Computed values

Calculations on beta-iron monoboride (Pnma, #62) (ferromagnetically ordered) with GGA-PBE yield an electronic density of states near the Fermi level (within about 0.2 eV) of 0.799 states/eV per atom, a spin polarization near the Fermi level of -72.13 % and a maximum site-projected spin moment of 1.233 Bohr magnetons. In the lab, FeB (Pnma) shows an ordered moment of 1.1 μB (for Fe, 4 K, magnetisation).